Task: estimate the r²SCAN result for Sc2Zn3Al3 (Amm2).
Answer: volume 16.6 Å³/atom

Q: What does r²SCAN give for α-HgCrO4?
A: The volume is 14.4 Å³/atom.

Q: What does r2SCAN+rVV10 give for CsCu2IBrCl (P21/m)?
A: The volume is 28.4 Å³/atom.

Q: What does r²SCAN give for RbMo2PoO8 (C2/c)?
A: The volume is 13.5 Å³/atom.

Task: estimate the r2SCAN+U+rVV10 result for BaHgMnBr4 (P2_1/m).
Answer: volume 34.1 Å³/atom

Q: What does r2SCAN+U give for NiSeO4 (Pmn2_1)?
A: The volume is 11.4 Å³/atom.
Measurements on NiSeO4 (Cmcm) find a volume of 11.58 Å³/atom (diffraction).

Q: What does r2SCAN+rVV10 give for C10H12N6O (C2/c)?
A: The volume is 10.0 Å³/atom.

Task: estimate the r²SCAN result for AcCuPu2N4 (Cmcm).
Answer: volume 15.0 Å³/atom

Q: What does r2SCAN+rVV10 give for La8P3Se4F (R-3m)?
A: The volume is 26.9 Å³/atom.

Task: estimate the r²SCAN result for Mg8RuCu2 (Immm).
Answer: volume 18.0 Å³/atom

Task: estimate the r²SCAN result for Sc2Ni2Ge (C2/c).
Answer: volume 15.6 Å³/atom

Q: What does r²SCAN give for YCmO4 (R-3m)?
A: The volume is 12.9 Å³/atom.

Task: estimate the r²SCAN result for Cs2AgPbF6 (Fm-3m).
Answer: volume 19.6 Å³/atom

Task: estimate the r²SCAN result for Zr13Pt2 (P-1).
Answer: volume 22.1 Å³/atom

Q: What does r²SCAN give for HfTi2Ni3PdAs4 (Pm)?
A: The volume is 15.5 Å³/atom.

Task: estimate the r²SCAN result for Sr2Ca6PtAg (Fm-3m).
Answer: volume 39.6 Å³/atom

Q: What does r²SCAN give for Ca3In3Al (C2/m)?
A: The volume is 28.5 Å³/atom.

Task: estimate the r²SCAN result for Y4CuS3 (Cmmm).
Answer: volume 21.7 Å³/atom

Q: What does r²SCAN give for TiCoPt2 (I4/mmm)?
A: The volume is 14.2 Å³/atom.

Task: estimate the r2SCAN+U+rVV10 result for MnH2Cl6 (C2/c).
Answer: volume 21.4 Å³/atom

Task: estimate the r²SCAN result for K3U2HfS6 (C2/m).
Answer: volume 25.3 Å³/atom

Task: estimate the r2SCAN+rVV10 result for RbCuGa2Br8 (P-3).
Answer: volume 29.2 Å³/atom

Task: estimate the r²SCAN result for Ag3SnAs7 (P2_1/m).
Answer: volume 23.4 Å³/atom

Q: What does r²SCAN give for Sr3Cu3Si (C2/m)?
A: The volume is 25.6 Å³/atom.

Q: What does r²SCAN give for MgVPt2 (P4/mmm)?
A: The volume is 15.0 Å³/atom.

Task: estimate the r²SCAN result for MnIr3 (P6_3/mmc).
Answer: volume 13.9 Å³/atom

Task: estimate the r²SCAN result for Y2IrCuGa4 (Amm2).
Answer: volume 17.9 Å³/atom

Q: What does r²SCAN give for Pt3AuZn2 (P4/mmm)?
A: The volume is 14.9 Å³/atom.

Task: estimate the r²SCAN result for Li2CaRhF8 (Cmmm).
Answer: volume 12.2 Å³/atom

Q: What does r2SCAN+rVV10 give for KLaIn2Br6 (R3)?
A: The volume is 37.5 Å³/atom.

Task: estimate the r²SCAN result for Fe3Ge4 (C2/m).
Answer: volume 14.9 Å³/atom

Task: estimate the r²SCAN result for Tb5Ir4Ge10 (P4/mbm).
Answer: volume 19.2 Å³/atom